Simulation summary

Within r2SCAN+rVV10 with HSE06 band edges, interstitial Sb in Na2AuSb (Cmcm) (in the growth that favours it most) is found to have a formation energy with Fermi level in mid gap of 2.00 eV.

In the lab, GdScO3 (Pnma) shows a volume of 12.47 Å³/atom (diffraction). Within r2SCAN meta-GGA, hexagonal GdScO$_{3}$ (gadolinium scandium oxide) (P6$_{3}$/mmc) is found to have a volume of 13.9 Å³/atom.

O vacancy in Dy2OS2 (Pnma) was studied in r2SCAN with HSE06 band edges (remark: further charges may be stable), where its emission width at 300 K (hole capture at charge +1) equals 0.48 eV.

Within r2SCAN+rVV10 with HSE06 band edges, antisite Bi on the Se sublattice in monoclinic Bi$_{2}$O$_{2}$Se (bismuth oxyselenide) (C2/c) (growth conditions most conducive to defect formation) (remark: further charges may be stable) is found to have a formation energy with Fermi level at valence band top (charge +3) of -2.21 eV, a formation energy with Fermi level at valence band top (charge +1) of 0.10 eV, a formation energy with Fermi level at valence band top (charge 0) of 1.50 eV and a formation energy with Fermi level at valence band top (charge -1) of 2.56 eV.

the (10$\bar{1}$2) hexagonal AuCuGa$_{2}$O$_{4}$ surface (P$\bar{6}$m2) (outermost layer half a layer of O, subsurface CuO, from the bulk band edges) was studied in r2SCAN meta-GGA, where its ionization energy equals 5.42 eV.

A (1 1 1) slab of cubic Fe$_{3}$Al (triiron aluminide) (Fm$\bar{3}$m) (outermost layer half a layer of Fe, subsurface Fe and Fe and, on the other side, outermost layer half a layer of Fe, subsurface Al) was studied in r2SCAN meta-GGA, where its mean surface energy equals 2.39 J/m² and its mean tensile surface stress averaged over directions equals 1.6 N/m.

TiBi (P4/nmm) was studied in r2SCAN+rVV10, where its nearest neighbours (Ti–Ti) equals 2.88 Å and its nearest neighbours (Ti–Bi) equals 2.93 Å.

Within r2SCAN meta-GGA, the (1 0 0) cubic F$_{6}$InLa surface (Fm$\bar{3}$m) (outermost layer F, subsurface LaInF$_{4}$) is found to have an outer atoms move out from slab middle (F) of -0.05 Å.

Ga on Ge's site in CuAlGeS4 (I-4) was studied in HSE06 hybrid DFT (remark: further charges may be stable), where its transition level above valence band (0/-1) equals 0.52 eV and its transition level below conduction band (0/-1) equals 2.45 eV.

Within r2SCAN+rVV10 with HSE06 band edges, a N substitutional on Se in monoclinic Ba$_{6}$S$_{2}$SeTe$_{3}$ (C2/m) is found to have a zero phonon line (hole capture at charge -1) of 1.31 eV, a relaxation energy (hole capture at charge -1) of 0.58 eV, a mean phonon energy (hole capture at charge -1) of 15 meV, a lower bound on the Huang Rhys factor (hole capture at charge -1) of 39.2, a classical barrier to nonradiative capture (hole capture at charge -1) of 0.23 eV and an emission peak if radiative (hole capture at charge -1) of 0.73 eV.

A complex of a W substitutional on Hf and H at an interstitial site in m-hafnium(IV) oxide was studied in r2SCAN meta-GGA, where its transition level above valence band (+3/+2) equals 2.04 eV, its transition level above valence band (+2/+1) equals 2.48 eV, its transition level above valence band (+1/0) equals 2.65 eV and its transition level above valence band (0/-1) equals 3.97 eV.

Bi5S7 (C2/m) was studied in r2SCAN+rVV10, where its states at Fermi level with spin-orbit coupling equals 0.27 per eV per atom.

The (21-34) surface of La3ScO6 (R-3) (ending in LaO over LaO and O, from the bulk band edges) was studied in HSE06 hybrid DFT, where its ionization energy equals 5.38 eV.

A dilute Cu impurity in ε-tungsten hemicarbide was studied in r2SCAN meta-GGA (remark: it replaces W), where its heat of solution at saturation equals 1.08 eV and its change of volume equals -1.5 Å³ per solute atom.

Within r2SCAN meta-GGA, tetragonal NiP$_{4}$Si$_{3}$ (I$\bar{4}$2m) is found to have a calculated band gap of 0.44 eV.

Within r2SCAN meta-GGA, the (2 0 $\bar{1}$) B-type erbium oxyorthosilicate surface (outermost layer O, subsurface O, from the bulk band edges) (remark: 4f levels left out) is found to have an ionization energy of 6.81 eV.